## LiAlF4 (P-43m), (110) surface, 5.9 Å film
vdW-DF-cx results
electron affinity: 3.00 eV

## BaWO4 (I41/amd), (110) surface, 5.7 Å film
r2SCAN results
electron affinity: 2.21 eV

## CsAsF6 (R-3), (11-20) surface, 11.1 Å film
PBEsol results
electron affinity: 4.38 eV

## HfSSe (P3m1), two-dimensional crystal, layer number N = 1
r2SCAN results
remark: doubtful
electron affinity: 4.95 eV

## 2H-molybdenum ditelluride, two-dimensional crystal, 2 layers thick
SCAN results
electron affinity: 3.89 eV
observed: MoTe2 (P63/mmc): electron affinity 4.14 eV (film, 5.6 nm, UPS valence edge combined with the Tauc gap)

## indium monotelluride (InTe) (P6$_{3}$/mmc), two-dimensional crystal, 3 layers thick
HSE06 results
electron affinity: 3.88 eV

## hafnium orthosilicate (HfSiO$_{4}$) (I4$_{1}$/amd), (110) surface, film thickness 7.0 Å
HSE06@PBE results
electron affinity: 3.14 eV

## Zr$_{2}$O$_{2}$STe (P2$_{1}$), (100) surface, film thickness 17.4 Å
LDA results
electron affinity: 4.56 eV

## scheelite-type CaZnF$_{4}$, (001) surface, film thickness 11.2 Å
PBE results
electron affinity: 3.38 eV

## aluminium tantalate (AlTaO$_{4}$) (C2/m), (001) surface, film thickness 12.4 Å
PBE results
electron affinity: 2.90 eV

## monoclinic GeP (C2/m), sheet, 2 layers
PBE0@PBE results
electron affinity: 3.46 eV

## Bi$_{2}$Sb$_{2}$SeTe$_{5}$ (C2/m), two-dimensional crystal, 2 layers thick
LDA results
electron affinity: 4.81 eV

## Ge$_{2}$N$_{2}$O (Cmc2$_{1}$), (010) surface, film thickness 8.7 Å
LDA results
electron affinity: 4.92 eV

## RuTeSe (Pmn2$_{1}$), (010) surface, film thickness 18.5 Å
PBEsol results
electron affinity: 4.61 eV

## BiSbSe$_{2}$Te (R3m), two-dimensional crystal, layer number N = 1
PBE+D3(BJ) results
remark: doubtful
electron affinity: 4.87 eV

## zinc silicon nitride (ZnSiN$_{2}$) (P3m1), (11-20) surface, film thickness 9.1 Å
HSE06@PBE results
electron affinity: 3.62 eV

## KMo3Te3 (P63/m), (0001) surface, 9.1 Å film
PBEsol results
electron affinity: 4.16 eV

## 2H-gallium antimonide, (10-10) surface, film thickness 3.8 Å
revPBE results
electron affinity: 3.39 eV
observed: GaSb (zinc blende, F-43m): electron affinity 4.06 eV

## α-cristobalite SiO2 (P41212), (001) surface, 8.6 Å film
PBEsol results
electron affinity: 4.28 eV
observed: SiO2 (amorphous): electron affinity 0.9 eV (300 K, approximate)

## tungstenite (tungsten disulphide) (P6$_{3}$/mmc), two-dimensional crystal, layer number N = 1
LDA results
electron affinity: 3.95 eV
observed: WS2 (R3m): electron affinity 3.62 eV (film, 1 layer, inverse photoemission with UPS)

## Mg2Zn3Te5 (R3m), (010) surface, 4.4 Å film
PBE+U results
electron affinity: 2.95 eV

## HZO (HfZrO$_{4}$) (P2$_{1}$/c), (001) surface, film thickness 5.4 Å
PBEsol results
electron affinity: 3.18 eV

## tantala (Ta$_{2}$O$_{5}$) (Cmmm), (110) surface, film thickness 11.1 Å
PBEsol results
electron affinity: 4.15 eV
observed: Ta2O5 (phase not stated): electron affinity 3.3 eV

## reidite (ZrSiO4) (I41/a), (001) surface, 5.2 Å film
HSE06@PBE results
electron affinity: 2.42 eV